Calculated properties

crystal	space group	case	experiment	theory	result
LiCoCrO4	Imma	-	-	r²SCAN+U	bulk modulus 144 GPa
PbS2 (lead(IV) sulfide)	P-3m1	-	-	r²SCAN+rVV10	formation energy -0.1 eV/atom
HfTa3C4	Pm-3m	-	-	r2SCAN meta-GGA	magnetic moment 0.0 μB/atom
GeI2Cl2	C2/c	(0 0 1) face	-	r²SCAN+rVV10	surface energy 0.1 J/m2
ordered K0.75Li0.25Pb	Cmcm	-	-	r2SCAN meta-GGA	formation energy -0.4 eV/atom
MgGeAsP	I2_12_12_1	light: 520, lifetime: 1, gap: HSE06, bands: semilocal	-	a photovoltaic cell's simulation (drift-diffusion, with HSE06's gap and AMSET on r²SCAN's bands)	cell efficiency under the laser at 520 nm 49.0 %; open-circuit voltage under the laser at 520 nm 1.43 V; short-circuit current per watt under the laser at 520 nm 403 mA/W; fill factor under the laser at 520 nm 85 %
L12 Fe3Ge	-	(2 2 1) face	-	r2SCAN meta-GGA	surface energy 2.0 J/m2
Ba4AsBr5	Immm	-	-	the RPA on formation and cohesion (on r²SCAN's orbitals)	cohesive energy by the RPA 3.83 eV per atom; formation energy by the RPA -2.25 eV per atom
LaMg3(CN2)2F5	Cm	-	-	HSE06 hybrid DFT	calculated least direct gap 4.93 eV; density 3.50 g/cm³; energy above competing phases 123 meV/atom
Cu2BeI4	I-42m	(1 0 1) face	-	r²SCAN+rVV10	ionization potential 5.4 eV
CrO2	Pnma	-	CrO2 (P42/mnm): volume = 9.50 Å³/atom (diffraction)	r²SCAN+U	volume 10 Å³/atom
AgSn2Te3	P-3m1	(01-12) face	-	r2SCAN meta-GGA	work function 4.7 eV